titanium(III) fluoride (TiF3) in Pm-3m by RPBE//rev-vdW-DF2 (remark: open d shells are described poorly without a U; only collinear orders in a small cell were searched) => net magnetic moment per f.u. 1 μB, maximum on-site magnetic moment 0.92 μB
O47W17 in P2/m by RPBE//rev-vdW-DF2 (remark: open d shells are described poorly without a U; only collinear orders in a small cell were searched) => net magnetic moment per f.u. 1.42 μB, maximum on-site magnetic moment 0.33 μB
tungsten(V) chloride (WCl5) in C2/m by RPBE//rev-vdW-DF2 (remark: open d shells are described poorly without a U; only collinear orders in a small cell were searched) => net magnetic moment per f.u. 0.67 μB, maximum on-site magnetic moment 0.72 μB
titanium(II) bromide (TiBr2) in P-3m1 by optB88-vdW//rev-vdW-DF2 (remark: has imaginary modes; open d shells are described poorly without a U; only collinear orders in a small cell were searched) => net magnetic moment per f.u. 0.21 μB, maximum on-site magnetic moment 0.19 μB
α-titanium(III) bromide by optB88-vdW//rev-vdW-DF2 (remark: has imaginary modes; open d shells are described poorly without a U; only collinear orders in a small cell were searched) => net magnetic moment per f.u. 1 μB, maximum on-site magnetic moment 0.91 μB
hexagonal vanadium disilicide by r2SCAN+rVV10//rev-vdW-DF2 (remark: only collinear orders in a small cell were searched) => net magnetic moment per f.u. 0.25 μB, maximum on-site magnetic moment 0.24 μB
γ′-trinickel aluminide in Pm-3m by rev-vdW-DF2 (remark: only collinear orders in a small cell were searched) => net magnetic moment per f.u. 0.71 μB, maximum on-site magnetic moment 0.24 μB; vs experiment: ordered moment 0.075 μB (cubic Cu3Au type (L1_2), for Ni, magnetisation)
VO3 in C2/m by optB88-vdW//rev-vdW-DF2 (remark: has imaginary modes; open d shells are described poorly without a U; only collinear orders in a small cell were searched) => net magnetic moment per f.u. 0.49 μB, maximum on-site magnetic moment 0.97 μB